formula	symmetry	case	theory	remark	result	experiment
CuBiZrS4	Imma	at 0.5 GPa	r2SCAN	-	lattice parameter a 7.508 Å; b-axis lattice constant 7.585 Å; lattice parameter c 10.90 Å; density ρ 5.266 g/cc; average nearest-neighbor distance 2.430 Å; d_min(Zr–first shell) 2.560 Å	-
CaTl2I4	C2/m, no. 12	-	optB88-vdW	doubtful: it relaxed to a cell whose proportions differ from the given one's by over 8%	mean atomic volume 39.3 Å3/atom	-
ScHf3C2S2	P3m1, no. 156	-	r2SCAN	-	electron-phonon resistivity at 300 K 34.4 μΩ·cm	-
alpha-SnS	Pnma	-3% biaxial strain in the (001) plane	HSE06	-	lattice parameter a 11.06 Å; b-axis lattice constant 3.846 Å; lattice parameter c 4.698 Å; density ρ 5.013 g/cc; average nearest-neighbor distance 2.610 Å; d_min(Sn–first shell) 2.610 Å	SnS (Pnma): a = 11.2, b = 3.987, c = 4.334 Å (diffraction, on the paper's own axes); unstrained SnS (Pnma): density = 5.08 g/cm³ (288 to 298 K)
ScRh2PtB	P4/mmm	-	LDA	-	formation energy from the elements -0.79 eV/atom	-
RuNi2Al3	P4/mmm	-	r2SCAN	-	lattice parameter a 2.968 Å; lattice parameter c 8.395 Å; density ρ 6.725 g/cc; average nearest-neighbor distance 2.510 Å; average nearest-neighbor distance around Al (CN = 14) 2.689 Å	-
Pb3SiGe4	R3m, no. 160	-	PBEsol	-	average DOS within approximately ±0.2 eV of the Fermi level 0.326 states/eV per atom	-
Sc2TiZn3	Cmmm, no. 65	-	HSE06	-	average DOS within approximately ±0.2 eV of the Fermi level 0.435 states/eV per atom; spin polarisation of the electronic states near the Fermi level -13.66 %; maximum site-projected spin moment 1.173 Bohr magnetons	-
BaPbSe2	P4/mmm	-	LDA	-	calculated lowest direct bandgap 0.887 eV	-
VPd2Au	P4/mmm	-0.75% uniaxial strain along [100]	r2SCAN	-	calculated bandgap energy 0.00 eV	-
ZrPdSn	P63mc, no. 186	-	PBEsol	-	mean atomic volume 19.6 Å3/atom	ZrPdSn (F-43m): volume = 21.05 Å³/atom (diffraction)
Pb3Ge5	Amm2, no. 38	-	HSEsol+SOC	-	mean atomic volume 28.4 Å3/atom	-
TaVMoRu	P4mm, no. 99	-	r2SCAN	-	lattice parameter a 3.109 Å; lattice parameter c 6.227 Å; density ρ 11.83 g/cc; average nearest-neighbor distance 2.663 Å	-
CrAu3	Pm-3m, no. 221	-	PET-OMat-S (machine-learned potential)	-	G_Hill 22.26 GPa; Young's modulus E in the Hill approximation 62.82 GPa; elastic tensor component C11 133.7 GPa; elastic tensor component C12 109.8 GPa; elastic tensor component C44 33.72 GPa; Hill-averaged Poisson ratio 0.411	-
Cu4SnGeS6	Cm, no. 8	(100) plane strained biaxially by +3%	r2SCAN	-	min. optical phonon freq. at Γ (imag. as negative) 58.64 1/cm	-
AgNiSn	P42/mmc	-	HSE06	-	average DOS within approximately ±0.2 eV of the Fermi level 0.295 states/eV per atom	-